In the lab, unstrained Ba2InO3F (P4/nmm) shows a band gap of 4.28 eV (powder, diffuse reflectance). According to GW (G0W0@HSE06), Ba2InO3F in P4/nmm (-2% biaxial strain in the (001) plane) has a computed band gap of 4.2 eV.